{"formula": "monoclinic K2CaI4", "sg": "C2/m", "xc": "DFT-PBEsol", "V/N [Å^3/atom]": 40.7}
{"formula": "tetragonal Cu2Y2Cd", "sg": "P4/mbm", "xc": "DFT-r2SCAN", "calculated density [g cm⁻³]": 6.597, "avg. NN distance r_NN [Å]": 2.745, "unit cell dimension a [Å]": 7.470, "unit cell dimension c [Å]": 3.765, "mean bond length between the Cd site and its 14 nearest neighbours [Å]": 3.296}
{"formula": "orthorhombic MoV2O8", "sg": "Cmm2", "xc": "DFT-PBEsol", "V/N [Å^3/atom]": 12.9, "experimental value": "volume = 13.18 Å³/atom (diffraction)"}
{"formula": "tetragonal Al5Ti4Rh", "sg": "P4/mmm", "xc": "HISS", "V/N [Å^3/atom]": 15.5}